Calculated properties

[hybrid DFT (HSE06)] K3 Nb1 Se1 Te3 (#160), neutral vacant potassium site, 32-site supercell: theoretical max. energy gap near E_F = 1.700 eV, theoretical HOMO-LUMO gap = 0.000 eV
[DFT (LDA)] Cd4 Cs7 K1 Pb4 (#1), long dopant–dopant distance (remark: doubtful: it includes the strain energy of another functional's geometry): pair interaction energy (negative = attractive) = -0.014 eV
[DFT (PBEsol)] Ge2 Ir1 La1 Mg1, (100) slab, ~12 Å thick, outermost La replaced by Y: density of states within about 0.2 eV of the Fermi energy = 0.544 states/eV per atom
[vdW-DF-cx] C2 Nb2 Ti1 (#15): density of states within about 0.2 eV of the Fermi energy = 0.604 states/eV per atom
[SevenNet-l3i5 (machine-learned potential)] Y7In2Se3 (C2/m): ΔH_f = -0.97 eV atom⁻¹
[r2SCAN+rVV10] S1 Se1 Te2 W2 (#156): length of lattice vector a = 3.386 Å, lattice parameter c = 13.56 Å
[WC] Ag1 F6 Ge1 Tl1 (#149), substitutional oxygen on the fluorine site, 5.56% O-doped: M_tot per cell = 1 μ_B, max. atomic spin moment m_s = 0.397 μ_B
[DFT (LDA)] tin monosulfide (SnS) (#87), (110) slab, 11.8 Å thick film: electron affinity = 4.22 eV; vs measured: SnS (Pnma): electron affinity = 3.65 eV (single crystal, 300 K, XPS and IPES)
[PET-MAD-S 1.6 (machine-learned potential)] A15 trimolybdenum silicide, substitutional calcium on the molybdenum site, 1 out of 24: ΔE_sub = 2.57 eV
[SOGGA] Al3 Ta2, (100) slab, ~9 Å thick, outermost Al replaced by Ru: density of states within about 0.2 eV of the Fermi energy = 0.673 states/eV per atom
[optB88-vdW] Co2 Cu4 Pt1 (#1) (remark: doubtful: it includes the strain energy of another functional's geometry): ΔH_f = 0.06 eV atom⁻¹
[DFT (r2SCAN)] Sr4SnP (P4/mmm), (101) surface, 13.1 Å film: density of states within about 0.2 eV of the Fermi energy = 0.537 states/eV per atom
[DFT (r2SCAN)] delafossite CuInO2 (R-3m), Au substituting for Cu, 1 in 7: length of lattice vector a = 3.310 Å, lattice parameter c = 17.56 Å, average distance from the impurity site to the 2 nearest atoms = 2.008 Å, relative variation of the volume per atom = 0.946 %
[hybrid DFT (HSE06)] PtAu2Cu3 (C2/m), neutral Cu vacancy (next to 6 Au, 4 Cu and 2 Pt), 36-atom cell, from the pure elements (remark: doubtful: it includes the strain energy of another functional's geometry): formation enthalpy = 0.94 eV
[DFT (r2SCAN)] La6 Pd1 Rh4 (#121), substitutional nickel on the palladium site, 1 out of 4: density of states within about 0.4 eV of the Fermi energy = 0.625 states/eV per atom
[DFT (r2SCAN)] Ag2 Pd9 Sn1 (#123), neutral vacant palladium site (site 3 of 4), 24-site supercell: density of states within about 0.4 eV of the Fermi energy = 0.784 states/eV per atom
[hybrid DFT (HSE06)] Ge1 O6 Si2 (010) (#15), 11.1 Å thick film: theoretical band gap = 4.59 eV
[DFT (r2SCAN)] ordered SrSe0.75Te0.25 (#47): bulk modulus B_0 = 42 GPa
[DFT (r2SCAN)] In1 O6 Sr2 Ta1 (#12), neutral vacant strontium site, 30-site supercell: M_tot per cell = 2 μ_B, max. atomic spin moment m_s = 0.361 μ_B
[DFT (PBEsol)] SnSi7Ge8 (P3m1), neutral Ge vacancy (site 2 of 4), 32-atom cell: theoretical HOMO-LUMO gap = 0.000 eV
[r2SCAN+rVV10] Mo1 Se2 Te2 V1 (#156), substitutional antimony on the molybdenum site, 1 out of 4: ΔE_sub = 3.74 eV
[DFT (LDA)] L10 CoPt, substitutional indium on the platinum site, 25% In-doped: density of states within about 0.4 eV of the Fermi energy = 1.384 states/eV per atom, spin polarisation in the vicinity of the Fermi level = -61.58 %, M_tot per cell = 7.037 μ_B, max. atomic spin moment m_s = 1.586 μ_B
[r2SCAN+rVV10] As2 Cu1 Fe2 H2 O10 (#2), neutral vacant oxygen site (next to 1 As and 1 Fe), 34-site supercell (remark: not the ground state): M_tot per cell = 22 μ_B, max. atomic spin moment m_s = 4.038 μ_B
[vdW-DF2] Gd2Ti2O7 (Fd-3m): max. atomic spin moment m_s = 6.746 μ_B; vs measured: ordered moment = 6.7 μB (for Gd, give or take 0.1, the largest, on the ordered three quarters of sites, at 0.03 K, by neutron diffraction, on a powder)